ordered Ba0.5Sr0.5TiO3 (Cm, no. 8) ((001) in-plane biaxial strain of -1%) was studied in HSE, where its calculated minimum direct band gap equals 3.818 eV. In the lab, Ba0.5Sr0.5TiO3 (alloy, Pm-3m) shows a smallest direct gap of 3.96 eV (film, optical transmittance).
LuInGaAlO6 (Cm, no. 8) (uniaxial [010] strain of +1.2%) was studied in GGA-PBE, where its atomic volume equals 12 Å^3/atom.